[HSE06@PBE] rock-salt SrS (Fm-3m, cubic): theoretical band gap = 3.48 eV [expt.: band gap 4.1 eV]
[DFT-PBEsol] cubic NbC, -0.75% uniaxial strain along [001]: theoretical band gap = 0.00 eV [expt.: unstrained NbC (Fm-3m): band gap 0 eV (a metal, no gap)]
[DFT (LDA)] Mg3Cd (P6_3/mmc, hexagonal): theoretical band gap = 0.00 eV
[GW (G₀W₀@PBE)] Ga3P2Sb (I-4m2, tetragonal): theoretical band gap = 1.19 eV [expt.: Ga3P2Sb (alloy, F-43m): band gap 1.7 eV (film, spectroscopic ellipsometry)]
[optB86b-vdW] HfMoN2 (P-6m2, hexagonal): theoretical band gap = 0.00 eV
[PW91] AgSn2 (Fm-3m): theoretical band gap = 0.00 eV
[rSCAN] In3BP4 (P-43m, cubic): theoretical band gap = 0.66 eV
[HSE06@PBE] B1 NaF, +1% biaxial strain in the (001) plane, other dimensions held: theoretical band gap = 8.32 eV [expt.: unstrained NaF (Fm-3m): band gap 11.5 eV]
[DFT-PBEsol] LuNbO4 (I41/amd): theoretical band gap = 3.98 eV
[HSE06@PBE] 2H-SnS2 (P-3m1, trigonal): theoretical band gap = 2.03 eV [expt.: band gap 2.1 eV (berndtite)]
[GW (G₀W₀@PBE)] GaP, on the lattice of AlP: theoretical band gap = 2.08 eV [expt.: unstrained GaP (zinc-blende, F-43m): band gap 2.3 eV (indirect)]
[PW91] Bi2O2Se (I4/mmm, tetragonal), +2.25% biaxial strain in the (001) plane: theoretical band gap = 0.24 eV
[DFT-PBEsol] antifluorite Rb2Se (Fm-3m, cubic): theoretical band gap = 1.81 eV
[GW (G₀W₀@PBE)] rutile MgF2 (P4_2/mnm, tetragonal): theoretical band gap = 11.38 eV [expt.: band gap 12.0 eV]
[DFT-HSE06] half-Heusler TiCoSb, +2.4% biaxial strain in the (001) plane, other dimensions held: theoretical band gap = 1.33 eV
[GW (G₀W₀@PBE)] YAlN2 (P3m1, trigonal), +3% biaxial strain in the (0001) plane, other dimensions held: theoretical band gap = 2.55 eV
[DFT-PBE] Al2AsSb (P-4m2, tetragonal), +1.5% biaxial strain in the (001) plane: theoretical band gap = 0.80 eV
[PBE0@PBE] Na3LiCl4 (Pm-3m, cubic): theoretical band gap = 7.46 eV
[DFT-r2SCAN] WSiC2 (P6_3mc, hexagonal): theoretical band gap = 0.00 eV
[rev-vdW-DF2] Ge2STe (R3m), +0.5% biaxial strain in the (0001) plane: theoretical band gap = 0.59 eV
[HSE06@PBE] In2AlP2As (I-4m2, tetragonal): theoretical band gap = 1.61 eV
[GW (G₀W₀@PBEsol)] antifluorite Li2O, +2.4% biaxial strain in the (111) plane, other dimensions held: theoretical band gap = 7.18 eV [expt.: unstrained Li2O (Fm-3m): band gap 8.0 eV]
[r2SCAN0] MgHgSeTe (R3m, rhombohedral): theoretical band gap = 1.92 eV
[DFT-PBEsol] B3N2As (I-4m2), -1.6% biaxial strain in the (001) plane: theoretical band gap = 0.28 eV